{"compound": "Pd(NO₃)₂ (palladium nitrate)", "space_group": "P2₁/c", "method": "r2SCAN+rVV10", "volume [Å³ per atom]": 12}
{"compound": "defect chalcopyrite magnesium gallium selenide", "method": "HSE06+D3", "volume [Å³ per atom]": 24}
{"compound": "ε-tricopper antimonide", "space_group": "Pmmn", "method": "r2SCAN", "volume [Å³ per atom]": 15}
{"compound": "Pb₇Bi₂Te₁₀", "space_group": "R3̄m", "method": "r2SCAN", "volume [Å³ per atom]": 36}
{"compound": "Zr₂N₂S", "space_group": "P3̄m1", "method": "r2SCAN+rVV10", "volume [Å³ per atom]": 14, "expt.": "volume 14.43 Å³/atom (diffraction)"}
{"compound": "Ca₄P₆N₁₂Se", "space_group": "I4̄3m", "method": "r2SCAN", "volume [Å³ per atom]": 14}
{"compound": "Zn3(PO4)2", "space_group": "P1", "method": "r2SCAN+rVV10", "volume [Å³ per atom]": 11, "expt.": "Zn3(PO4)2 (C2/c): volume 12.80 Å³/atom (diffraction)"}
{"compound": "Ba2YInSe5", "space_group": "Cmc21", "method": "r2SCAN+rVV10", "volume [Å³ per atom]": 30, "expt.": "volume 29.37 Å³/atom (153 K, diffraction)"}
{"compound": "Sr₄P₆ON₁₂", "space_group": "I4̄3m", "method": "r2SCAN", "volume [Å³ per atom]": 14}
{"compound": "Sc₂(HPO₃)₃", "space_group": "P6₃/m", "method": "r2SCAN", "volume [Å³ per atom]": 14, "expt.": "volume 13.52 Å³/atom (293 K, diffraction)"}
{"compound": "La₂ThAl₄", "space_group": "Immm", "method": "r2SCAN", "volume [Å³ per atom]": 27}
{"compound": "V₆Au₆Al₂C₃", "space_group": "P3̄m1", "method": "r2SCAN", "volume [Å³ per atom]": 14}
{"compound": "YCuSe₂", "space_group": "P2₁/c", "method": "r2SCAN", "volume [Å³ per atom]": 21}
{"compound": "CaLu₂O₄", "space_group": "Fd3̄m", "method": "r2SCAN", "volume [Å³ per atom]": 15, "expt.": "CaLu2O4 (Pnma): volume 13.29 Å³/atom (diffraction)"}
{"compound": "NaBaBi", "space_group": "P6̄2m", "method": "r2SCAN+rVV10", "volume [Å³ per atom]": 36, "expt.": "volume 36.16 Å³/atom (diffraction)"}
{"compound": "ThNi2Si2", "space_group": "I4/mmm", "method": "PBE", "volume [Å³ per atom]": 16, "expt.": "volume 15.87 Å³/atom (diffraction)"}